How well do first-principles methods describe Nd6Mg23C (Fm-3m)?

Volume: calculated: r²SCAN 24.79 Å³/atom | expt.: 25.16 Å³/atom (298 K, diffraction)